Calculated properties

Calculations on Ca1 Cu2 In1 (space group Fm3̄m, cubic) with PBEsol yield a volume per atom of 17.8 Å^3/atom. Calculations on Sn5C3Si2 (space group Cm) with PET-MAD-S 1.6 (machine-learned potential) yield a volume per atom of 20.0 Å^3/atom. Calculations on Ga2 Ge1 N4 Zn1 (space group I4̄2m, tetragonal) with LDA yield a volume per atom of 11.2 Å^3/atom. With SCAN+rVV10, we obtain for Ag2 Au1 In1 (space group P4/mmm, tetragonal) a volume per atom of 17.8 Å^3/atom. With optPBE-vdW, we obtain for ordered Cs₀.₂₅Rb₀.₇₅I₂ (space group Cm, monoclinic) a volume per atom of 53.4 Å^3/atom. Calculations on BTO (space group R3̄, rhombohedral) with PBEsol yield a volume per atom of 14.0 Å^3/atom. When BaTiO3 (R3m) is measured, the volume is 12.84 Å³/atom (diffraction). Calculations on Hf1 O3 Zn1 (space group R3c, rhombohedral) with MACE-MPA-0+D3(BJ) (machine-learned potential) yield a volume per atom of 11.7 Å^3/atom. With r2SCAN+D3(BJ), we obtain for LiMgH3 (space group R3c) a volume per atom of 9.1 Å^3/atom. With PET-OMat-S (machine-learned potential), we obtain for scheelite-type barium tungstate (space group I4₁/a, tetragonal) (external pressure of 1.5 GPa) a volume per atom of 17.2 Å^3/atom. With CHGNet 0.3.0 (machine-learned potential), we obtain for HP-LaPdSn (+1.5% axial strain in the [112̄0] direction) a volume per atom of 24.7 Å^3/atom. With r2SCAN, we obtain for Al2 C1 N1 Sc6 (space group Fm3̄m, cubic) (+1.2% axial strain in the [111] direction) a volume per atom of 17.8 Å^3/atom. Calculations on Co2 Ge2 Lu1 (space group I4/mmm, tetragonal) (-1.5% axial strain in the [001] direction) with HISS yield a volume per atom of 14.7 Å^3/atom. With r2SCAN, we obtain for In1 Rh2 Zn1 (space group Fm3̄m, cubic) a volume per atom of 14.9 Å^3/atom. Calculations on ordered Sn₀.₁₂₅Si₀.₈₇₅C (space group P4̄m2, tetragonal) with r2SCAN yield a volume per atom of 11.0 Å^3/atom. With HSE06, we obtain for B1 Pd1 (space group Cmcm, orthorhombic) a volume per atom of 10.3 Å^3/atom. Calculations on RuPdSi (space group F-43m) with PBEsol yield a volume per atom of 14.6 Å^3/atom.